Computed values

PBEsol run on platinum silicide [Pmmn, No. 59] (remark: doubtful) finished: DOS near EF (about ±0.2 eV) = 0.125 states/eV per atom
r2SCAN run on Cu5 Ir1 Ti3 W1 [Amm2, No. 38], under 6 GPa finished: DOS near EF (about ±0.2 eV) = 0.616 states/eV per atom
PBEsol run on Nb3 Se4, freestanding sheet finished: DOS near EF (about ±0.2 eV) = 0.665 states/eV per atom
PBEsol run on hcp cobalt [P63/mmc, No. 194] finished: DOS near EF (about ±0.2 eV) = 0.884 states/eV per atom, degree of spin polarisation around EF = -63.89 %, largest on-site spin moment = 1.649 μB [observed: ordered moment = 1.71 μB (powder, for Co)]